First-principles data

Compound & Space group & Case & Functional & Remark & Result & experiment \\
\hline
alpha-GaPO4 & P3_121, #152 & - & r²SCAN & - & volume 12.8 Å³/atom & volume 12.60 Å³/atom (173 K, diffraction) \\
2H-SnS2 & - & Ga replacing Sn (GaSn) & HSE06 & - & transition level above valence band (+3/+2) 0.83 eV; transition level below conduction band (+3/+2) 1.57 eV & - \\
α-Al2O3 & - & H–vacancy complex (H_i–V_Al) & r²SCAN & the host may rearrange around v_Al–H_i(+2); the host may rearrange around v_Al–H_i(+1) & transition level above valence band (+2/+1) -0.17 eV & - \\
Y7ScO12 & C2/c & (21-1) surface, ending in 3 O over 2 O & r²SCAN & - & filled surface states above valence top 0.45 eV; empty surface states below conduction bottom 0.36 eV; tensile surface stress averaged over directions 0.8 N/m & - \\
collinsite (Ca2Mg(PO4)2·2H2O) & - & N replacing O (NO), 2i site, fractional coordinates 0.07, 0.95, 0.28, growth regime where this defect forms most readily & r2SCAN with HSE06 band edges & - & formation energy with Fermi level in mid gap 3.14 eV & - \\
ordered Ga0.25Al0.75N & P-43m, #215 & H interstitial defect (H_i), growth conditions giving the lowest defect formation energy & r2SCAN with HSE06 band edges & - & formation energy with Fermi level at valence band top (charge +1) -0.34 eV; formation energy with Fermi level at valence band top (charge 0) 3.62 eV; formation energy with Fermi level at valence band top (charge -1) 5.81 eV & - \\
ordered GeSe0.75S0.25 & P-1, #2 & Ta replacing Ge (TaGe), Wyckoff 2i, at 0.24 0.62 0.62 in direct coordinates & r2SCAN+rVV10 with HSE06 band edges & - & transition level above valence band (0/-1) 0.97 eV; transition level below conduction band (0/-1) 0.48 eV; transition level above valence band (-1/-2) 1.24 eV; transition level below conduction band (-1/-2) 0.21 eV & - \\
hexagonal-diamond Ge & - & Sb on a lattice site (SbGe) & HSE06 & further charges may be stable & transition level above valence band (+1/0) 0.39 eV; transition level below conduction band (+1/0) 0.00 eV & Ge (Fd-3m): defect level below the conduction band 9.6 meV (for Sb, donor ground state), defect level below the conduction band 9.6 meV (for Sb, donor, approximate) \\
IrSbP & P2_1/c, #14 & Se replacing P (SeP) & r2SCAN with HSE06 band edges & further charges may be stable & emission width at 300 K (hole capture at charge -1) 0.31 eV & - \\
LiSi2N3 & Cmc2_1, #36 & N on the Si site (NSi) & r2SCAN with HSE06 band edges & - & transition level above valence band (-2/-3) 4.17 eV; transition level below conduction band (-2/-3) 2.33 eV & - \\
NbNiP & Pnma, #62 & dilute-limit Ga incorporation & r²SCAN & it replaces P; with a chemical potential of -1.51 eV for the replaced atom & heat of solution from its element -0.30 eV & - \\
Sr2Cu3O5 (100) & Cmmm, #65 & top layer Sr2Cu3O5, then Sr2Cu3O5, from the bulk band edges & r²SCAN & - & ionization energy 4.41 eV & - \\
c-BN & - & Si–C complex (SiB–CB) & HSE06 & - & binding energy (positive if they attract) (C_B(+1) + Si_B(+1) → C_B–Si_B(+2)) -0.82 eV; binding energy (positive if they attract) (C_B(-1) + Si_B(+1) → C_B–Si_B(0)) 1.95 eV & - \\
Hf3GeO8 (111) & P-43m, #215 & top layer 3 O, then O, from the bulk band edges & r²SCAN & - & ionization energy 8.16 eV & - \\
Ba2Nb6O15(TeO3)2 & C2/m & (111) surface, ending in O over O, Te, O, Ba and O, from the bulk band edges & HSE06 & - & electron affinity 4.37 eV & - \\
beta-Ga2O3 & C2/m & Al on Ga's site next to a vacancy of Ga & HSE06 & the host may rearrange around Al_Ga–v_Ga(-2); Al_Ga–v_Ga can rearrange into a lower defect & transition level above valence band (-1/-2) 2.03 eV; transition level below conduction band (-1/-2) 2.16 eV; transition level above valence band (-2/-3) 2.13 eV; transition level below conduction band (-2/-3) 2.05 eV & - \\
KAsF6 & R-3 & (10-11) surface, ending in half a plane of K over F, from the bulk band edges & HSE06 & - & electron affinity 1.29 eV & - \\
ScZrIn2 (102) & P4/mmm, #123 & top layer ScZrIn2, then ScZrIn2 & r²SCAN & - & outer atoms move out from slab middle (In) 0.11 Å; outer atoms move out from slab middle (Sc) 0.03 Å; outer atoms move out from slab middle (Zr) -0.15 Å & - \\
BaNdGaO4 & P212121 & Si on Ga's site, in the growth that favours it most & r2SCAN with HSE06 band edges & - & formation energy with Fermi level in mid gap -0.14 eV & - \\
chalcopyrite CdSnAs2 & - & vacancy on the As sublattice (VAs), growth conditions giving the lowest defect formation energy & r2SCAN+rVV10 with HSE06 band edges & further charges may be stable & formation energy with Fermi level at valence band top (charge 0) 1.60 eV & - \\
Ba3MgO (111) & Pm-3m, #221 & top layer half a plane of O, then Ba3Mg & r2SCAN+rVV10 & - & tensile surface stress averaged over directions -0.4 N/m & - \\
NaPr2OsO6 & P21/c & (001) surface, ending in half a plane of Pr over O & r²SCAN & - & surface energy 1.71 J/m2 & - \\
orthorhombic In2Mo3O12 (100) & - & top layer O, then O and MoO, from the bulk band edges & HSE06 & - & ionization energy 9.52 eV & - \\
cubic EuF2 (110) & - & top layer EuF2, then EuF2 & r²SCAN & - & tensile surface stress averaged over directions 0.5 N/m & - \\